Calculated properties

C14H20MnN2S10 (P-1)
functional: rVV10
atomic volume: 12.8 Å^3/atom

CoPd3Au2Sn8 (Pm)
functional: r2SCAN meta-GGA
formation enthalpy: -0.25 eV/atom

bcc Ni
functional: MEAM (force field)
E − E_fcc: 160.7 meV/atom

MgLiCuSiSTe3 (P1)
functional: AM05
remark: doubtful: it includes the strain energy of another functional's geometry
formation enthalpy: -0.49 eV/atom

WTiTe4 (Cmm2)
functional: OFR2
remark: doubtful: it includes the strain energy of another functional's geometry
formation enthalpy: -0.33 eV/atom

Ni7Pt2 (P-62m)
functional: MACE-MPA-0 (machine-learned potential)
B0: 203 GPa

Rb2CdSnTe4 (I-42m)
functional: r2SCAN meta-GGA
formation enthalpy: -0.80 eV/atom

Ca3HfRh8 (P3m1)
functional: MACE-MPA-0 (machine-learned potential)
GH: 42.66 GPa
VRH-averaged elastic modulus E: 115.0 GPa
elastic tensor component C11: 194.3 GPa
elastic tensor component C12: 97.90 GPa
elastic tensor component C13: 83.05 GPa
elastic tensor component C33: 214.9 GPa

Ta2VFe3 (P6_3/mmc)
functional: MACE-MPA-0 (machine-learned potential)
atomic volume: 13.6 Å^3/atom

KNbO3 (Pm-3m), at a pressure of 12 GPa
functional: DFT (PBEsol)
atomic volume: 12.0 Å^3/atom
experiment: KNbO3 (P4mm) at ambient pressure: volume 12.98 Å³/atom (diffraction)

Bi2OS2 (P4/nmm), at a pressure of 2 GPa
functional: r2SCAN+D3(BJ)
theoretical smallest valence-to-conduction band gap at the same k-point: 1.028 eV
experiment: Bi2OS2 (tetragonal layered, CeOBiS2 type, P4/nmm) at ambient pressure: band gap 0.99 eV (powder, diffuse reflectance)

Sr2MnWO6 (P2_1/c), under biaxial strain of +2.4% in the (100) plane
functional: DFT-LDA
remark: not the ground state
magnetic moment: 0.50 μB per atom

HfZrV2N4 (R3m)
functional: N12
D(E) averaged from about 0.2 eV below to about 0.2 eV above EF: 0.653 states/eV per atom

CaHgZnSi2 (I-4m2)
functional: HISS
D(E) averaged from about 0.2 eV below to about 0.2 eV above EF: 0.150 states/eV per atom

Fe2CoPt (P-6m2)
functional: MACE-MPA-0 (machine-learned potential)
atomic volume: 13.1 Å^3/atom

K2H4SnS2O10 (P-1)
functional: HSE06 hybrid DFT
theoretical smallest valence-to-conduction band gap at the same k-point: 4.847 eV